alpha-O2Te (P41212) by HSE06 → volume 15.4 Å³/atom; vs measured: volume = 14.70 Å³/atom (diffraction)
La2O6TiZn (P21/c) by PBE → density 6.38 g/cm³, energy above competing phases 44 meV/atom, cohesive energy 6.32 eV/atom
AgAuSe (Pbcm) by r²SCAN+rVV10 → volume 22.9 Å³/atom
ClInO3Ra2 (P4/nmm) by r2SCAN → share of O p in the valence edge 93 %